Calculated properties

[r²SCAN] copper metaborate (space group #122): modulus of elasticity in shear = 114 GPa, elastic modulus = 284 GPa
[isotropic Eliashberg theory in r2SCAN] In11S16 (space group #166): isotropic Eliashberg Tc (r2SCAN) = 0.9 K
[Boltzmann equation in r2SCAN] CdAcPO (space group #129), temperature: 300: average κL at 300 K (BTE, r2SCAN) = 6.52 W m-1 K-1, κ_lat along the lowest-conductivity axis (T = 300 K, r²SCAN) = 2.65 W m-1 K-1, κL,max/κL,min (r2SCAN, 300 K) = 3.2, mean relative phonon linewidth at 300 K (r2SCAN) = 1.6 %, r2SCAN BTE coherent share of κ_lat at 300 K = 1.49 %
[r²SCAN] tantalum disilicide (space group #66): average volume per atom = 14 Å³ per atom [measured: TaSi2 (P6422): volume 14.47 Å³/atom (diffraction)]
[r2SCAN+rVV10] Be4SeS3 (space group #215), temperature: 300: κL along the highest-κ direction at 300 K (r2SCAN, BTE) = 73.95 W m-1 K-1, r2SCAN-BTE orientationally averaged lattice thermal conductivity at 300 K in the isotopically pure limit = 89.01 W m-1 K-1, fractional four-phonon contribution to the inverse lifetime of heat-carrying phonons at 300 K from Boltzmann transport theory at the r2SCAN level = 3.9 %, phonon mean-free-path at a normalised accumulated thermal conductivity of 0.5 at 300 K (Peierls–Boltzmann equation, r²SCAN) = 248.5 nm, lattice thermal conductivity along the a axis at 300 K from the Boltzmann transport equation with r2SCAN = 73.95 W m-1 K-1, κL along b at 300 K (r2SCAN, phonon BTE) = 73.95 W m-1 K-1
[r²SCAN] Mo2Nb3B12 (01-14) (space group #166): surface formation energy = 2.5 J m-2
[r²SCAN] SnHgSr2 (space group #225), temperature: 300: κL along the highest-κ direction at 300 K (r2SCAN, BTE) = 0.85 W m-1 K-1, r2SCAN-BTE orientationally averaged lattice thermal conductivity at 300 K in the isotopically pure limit = 0.85 W m-1 K-1, fractional four-phonon contribution to the inverse lifetime of heat-carrying phonons at 300 K from Boltzmann transport theory at the r2SCAN level = 15.0 %, phonon mean-free-path at a normalised accumulated thermal conductivity of 0.5 at 300 K (Peierls–Boltzmann equation, r²SCAN) = 6.2 nm, lattice thermal conductivity along the a axis at 300 K from the Boltzmann transport equation with r2SCAN = 0.85 W m-1 K-1, κL along b at 300 K (r2SCAN, phonon BTE) = 0.85 W m-1 K-1
[r2SCAN with independent particles and HSE06's gap] Ti15ScNaO32 (space group #25), gap: HSE06, wavelength: 589, thickness: 500: spread in the absorption edge across light polarizations = 0.42 eV, α at λ = 589 nm = 0.00 per μm, theoretical maximum solar cell efficiency for a film 500 nm thick = 0.0 %, ε∞ (IPA) = 3.88, Abbe's number = 24.0
[r2SCAN+rVV10] Co4Sb9As3 (space group #146): magnetic moment = 0.0 μB/atom
[r²SCAN] NiNb7Sc2 (space group #123): magnetic moment = 0.0 μB/atom
[r²SCAN] Fe2Co3Al (space group P-3m1): average volume per atom = 11 Å³ per atom
[r²SCAN] Sn4Fe6Tb (11-20) (space group #166): surface formation energy = 1.0 J m-2
[r²SCAN] bismuth monoselenide (110) (space group #225): workfunction = 4.4 eV
[r2SCAN+U] Au3Cr7O12 (space group P-31m): modulus of elasticity in shear = 71 GPa, elastic modulus = 185 GPa
[r²SCAN] ReRb3O5 (space group #147): formation energy = -1.9 eV per atom
[HSE] hafnium pyroarsenate (space group #14): formation energy = -2.0 eV per atom